Computed values

We ran r²SCANh on h-LuMnO3 in P6_3cm and found that its volume is 11.8 Å³/atom. Measurements on LuMnO3 (P63cm) find a volume of 12.04 Å³/atom (diffraction).